Calculated properties

With rVV10, we obtain for m-hafnium oxide an a-axis length of 5.179 angstrom, a unit-cell parameter b of 5.231 angstrom, a cell length c of 5.366 angstrom and a β of 99.42 °. Measurements on it find a = 5.117, b = 5.175, c = 5.291 Å (on the paper's own axes). With vdW-DF-cx, we obtain for Bi2CaMg2 [P-3m1] an enthalpy of formation of -0.59 eV atom⁻¹. With optB88-vdW, we obtain for celestine (SrSO4) [Pnma] an enthalpy of formation of -2.38 eV atom⁻¹. When SrSO4 (Pnma) is measured, the formation enthalpy is -345.3 kcal/mol, or -2.496 eV/atom (celestite, 298 K). With PBE0, we obtain for rock-salt KCl [Fm-3m] (remark: of the electrons alone, at long wavelengths) an optical index n of 1.48 and a n_max − n_min of 0.000. When KCl (Fm-3m) is measured, the refractive index is 1.4904 (sylvite, at 589.33 nm, in air). Calculations on inverse spinel NiFe2O4 [Imma] with LAK yield a bulk modulus of 188 GPa. In experiments on NiFe2O4 (Fd-3m), the bulk modulus is 187.7 GPa (polycrystal, 298 K, adiabatic). Calculations on H2Mg7O16Si4 [C2] with vdW-DF3-opt2 yield an a-axis length of 10.232 angstrom, a unit-cell parameter b of 11.645 angstrom, a cell length c of 5.690 angstrom and a β of 126.48 °. Calculations on Fe3Al [Fm-3m] with PBE0 yield a spin magnetic moment μS on the iron atom of 3.24 Bohr magnetons. Experimentally, it has an ordered moment of 2.2 μB (for Fe, Fe site with eight Fe neighbours). Calculations on Bi3CsSe5 [Pnma] with DFT-r2SCAN yield a cohesive energy E_coh of 2.92 eV atom⁻¹. With r²SCANh, we obtain for perovskite samarium chromite (remark: in its own antiferromagnetic order; 4f moments left out) a magnetic moment per atom of 0.00 μB per atom. With SCAN, we obtain for SSeZr [P3m1] a calculated smallest direct gap of 1.57 eV. Calculations on thulium nickel borocarbide (TmNi2B2C) [I4/mmm] with r²SCANh yield a volume per atom of 10.4 Å^3/atom. With r²SCAN-L, we obtain for demicheleite-(Br) (bismuth sulfobromide) a volume per atom of 28.6 Å^3/atom. As measured, it has a volume of 26.00 Å³/atom (diffraction). Calculations on B8Cd12Ge17O58 [P-4] with DFT-PBEsol yield an a-axis length of 14.947 angstrom and a cell length c of 4.716 angstrom. Experimentally, it has a = 14.928, c = 4.697 Å (293 K, diffraction). With r²SCAN+rVV10, we obtain for As2K3S8Sm [C2/c] an enthalpy of formation of -1.09 eV atom⁻¹. With CAM-B3LYP, we obtain for Hg3AsS4Cl [P63mc] (on the r2SCAN structure) a calculated smallest direct gap of 5.41 eV. Calculations on EuPO4 [P21/c] with DFT-PBEsol yield an a-axis length of 6.340 angstrom, a unit-cell parameter b of 6.896 angstrom, a cell length c of 8.024 angstrom and a β of 126.05 °. In the lab, it shows b = 6.862 Å (diffraction, on the paper's own axes). Calculations on TiRh3 [Pm-3m] with DFT-r2SCAN yield an enthalpy of formation of -0.67 eV atom⁻¹. With DFT-HSE06, we obtain for 1T-TiTe2 [P-3m1] an enthalpy of formation of -0.83 eV atom⁻¹. Experiment gives TiTe2 (P-3m1) a formation enthalpy of -50.9 kcal/mol. Calculations on antimony pentoxide (Sb2O5) [C2/c] with r²SCAN, corrected for spin-orbit coupling yield a calculated energy gap of 1.36 eV. Experiment gives Sb2O5 (phase not stated) a band gap of 3.0 eV (anodic passive film on the metal). With DFT-PBE, we obtain for Na2CdGe2S6 [Cc] an enthalpy of formation of -0.69 eV atom⁻¹. With vdW-DF-cx, we obtain for β-beryllium iodide an enthalpy of formation of -0.56 eV atom⁻¹. As measured, BeI2 (phase not stated) has a formation enthalpy of -188.7 kJ/mol, or -0.6519 eV/atom (298 K). With rev-vdW-DF2, we obtain for NaNO2 [Imm2] a calculated energy gap of 2.43 eV. As measured, NaNO2 (Imm2) has an optical gap of 3.14 eV (293 K). Calculations on bismuth thiophosphate (BiPS4) [Ibca] (on the r2SCAN+rVV10 structure) with HISS yield a calculated smallest direct gap of 2.63 eV. Calculations on indium(I) bromide (InBr) [Cmcm] with revPBE+D3 yield a static dielectric constant of 34.7. In the lab, it shows a static permittivity of 34.7. With revTPSS, we obtain for Na2Ti3O7 [P21/m] an enthalpy of formation of -2.79 eV atom⁻¹. When it is measured, the formation enthalpy is -3479.8 kJ/mol (monoclinic, 298.15 K). With vdW-DF2, we obtain for YNi2B2C [I4/mmm] a rigidity modulus μ of the isotropic aggregate of 63.6 GPa, an E_iso of 168 GPa, a ν_iso of 0.320, a second-order elastic constant C11 of 238 GPa, a second-order elastic constant C12 of 115 GPa and a second-order elastic constant C13 of 116 GPa. As measured, it has a C11 of 294 GPa (single crystal, 300 K, resonant ultrasound spectroscopy), a C12 of 143.9 GPa (77 K, ultrasonic phase method) and a C13 of 125 GPa (300 K, ultrasound). Calculations on rock-salt sodium fluoride with vdW-DF3-opt2 yield a P-wave velocity of 5.82 km s⁻¹, a shear sound velocity of 3.46 km s⁻¹ and a Debye temperature of 491 K. Measurements on NaF (Fm-3m) find a longitudinal speed of sound of 5.666 km/s (isotropic speed), a transverse speed of sound of 3.323 km/s (NaCl structure, polycrystal, derived from elastic constants and density, VRH average) and a Debye temperature of 492 K (NaCl structure, from elastic constants, near 0 K). Calculations on iron oxychloride (FeOCl) [Pmmn] with vdW-DF3-opt2, under hydrostatic pressure yield a bulk modulus of 30 GPa. Measurements on it find a bulk modulus of 45 GPa (FeOCl type, 6 K, XRD equation of state). Calculations on rock-salt zirconium carbide with r²SCAN+D4 yield a second-order elastic constant C33 of 480 GPa, a second-order elastic constant C44 of 166 GPa and a second-order elastic constant C66 of 166 GPa. As measured, ZrC (Fm-3m) has a C44 of 159.3 GPa (cubic, single crystal, 298 K). With LAK, we obtain for TiOBr [Pmmn] an a-axis length of 3.570 angstrom, a unit-cell parameter b of 3.781 angstrom and a cell length c of 8.623 angstrom. Measurements on it find a = 3.485 Å (short in-plane axis, on the paper's own axes). With DFT-HSE06, we obtain for barium iridate (BaIrO3) [Pm-3m] a volume per atom of 12.9 Å^3/atom. In experiments on it, the volume is 13.79 Å³/atom (diffraction). Calculations on monoclinic TlGaSe2 [C2/c] (on the r2SCAN+rVV10 structure) with r²SCAN0 yield a calculated smallest direct gap of 2.78 eV.